Computed values

According to GLLB-SC, Ba2GaO3Br (space group No. 129) (at 3 GPa) has a computed band gap of 4.06 eV. At the non-SCC DFTB+LJ (tight binding) level, C16H30Si2 (space group No. 2) shows a computed band gap of 4.26 eV. At the DD-r2SCANH level, ZnSiO3 (space group No. 51) shows a computed band gap of 6.25 eV. According to rSCAN, a 2D form of Sn2HfS6 has a computed band gap of 1.39 eV. At the PBEsol+DMFT level, Mn2C (space group No. 140) shows a computed band gap of 0.00 eV. At the hybrid DFT (HSE06) level, Cu2HgSiSSe3 (space group No. 8) shows a computed band gap of 1.10 eV. According to DD-r2SCANH, BaGa2Se4 (space group No. 66) (+0.75% (010) biaxial strain) has a computed band gap of 3.22 eV. According to DFT (r2SCAN), CuPbSiP3 (space group Cm) has a computed band gap of 0.00 eV. According to AM05, BaAu2AlSn (space group No. 129) (at 1.5 GPa) has a computed band gap of 0.00 eV. According to DFT (r2SCAN), PbSrPBr (space group No. 160) has a computed band gap of 1.73 eV. At the HISS+SOC level, W3Si2 (space group No. 127) (+1% (001) biaxial strain) shows a computed band gap of 0.00 eV. According to DFT (PBEsol), Fe2Sb3 (space group No. 167) (-1.5% (0001) biaxial strain) has a computed band gap of 0.00 eV. At the hybrid DFT (HSE06) level, MoRu6Co3 (space group No. 156) (+1% (10-10) biaxial strain) shows a computed band gap of 0.00 eV. According to DFT-LDA, Ag2CuAsSe4 (space group No. 5) has a computed band gap of 0.00 eV. According to MS1, Cu2SrSnSe4 (space group No. 121) (at 2 GPa) has a computed band gap of 0.00 eV. According to vdW-DF-C09, LiAs3O8 (space group C2/m) (-3% biaxial strain in the (001) plane) has a computed band gap of 1.72 eV. At the hybrid DFT (HSE06) level, Cs2RbIrF6 (space group No. 87) shows a computed band gap of 4.75 eV. According to r2SCAN+D3(BJ), Ce2GeCl2 (space group No. 164) (at 8 GPa) has a computed band gap of 0.00 eV. At the HSE12 level, CClF3 (space group Cmc21) (at 1 GPa) shows a computed band gap of 9.27 eV. According to hybrid DFT (HSE06), Y3Lu3Zn2N2 (space group R-3m) has a computed band gap of 0.00 eV. At the hybrid DFT (HSE06) level, Zr3CuAs (space group No. 63) (remark: doubtful: it relaxed to a cell whose proportions differ from the given one's by over 8%) shows a computed band gap of 0.00 eV. According to hybrid DFT (HSE06), Ag2O3 (space group No. 43) ((100) in-plane biaxial strain of +2%, no out-of-plane cell relaxation) has a computed band gap of 1.69 eV. At the DFT (r2SCAN) level, Ir3Si2 (space group P-3m1) (-1% biaxial strain in the (0001) plane) shows a computed band gap of 0.00 eV. At the PBEsol+DMFT level, Fe2Ni9As (space group P4/mmm) (at 2.5 GPa) shows a computed band gap of 0.00 eV. At the HSE06+D3(BJ) level, C20H14P2O2 (space group No. 2) shows a computed band gap of 1.95 eV. According to DFT (r2SCAN), Ga3B3As4P2 (space group No. 156) has a computed band gap of 0.32 eV. According to DFT (PBEsol), CsCuBr3 (space group P63/mmc) has a computed band gap of 0.00 eV. Experiment gives CsCuBr3 (orthorhombic, face-sharing octahedral dimers, C2221) a band gap of 1.8 eV (powder, 300 K, diffuse reflectance UV-Vis). According to DFT (PBEsol), Ca2SO (space group No. 51) has a computed band gap of 0.89 eV. At the DFT (r2SCAN) level, Hg2Cd3SSe4 (space group No. 160) (remark: doubtful: the gap is so narrow that the bands may be crossed or inverted) shows a computed band gap of 0.11 eV. At the PBEsol+DMFT level, YNi2P2 (space group No. 129) shows a computed band gap of 0.00 eV. According to DFT-LDA, CdS (space group No. 160) (at 3 GPa) has a computed band gap of 0.98 eV. When CdS (phase not stated) at ambient pressure is measured, the band gap is 2.43 eV (298 K, direct, bulk value). At the hybrid DFT (HSE06) level, gamma-TiCu (+2.25% shear deformation between [001] and [100]) shows a computed band gap of 0.00 eV.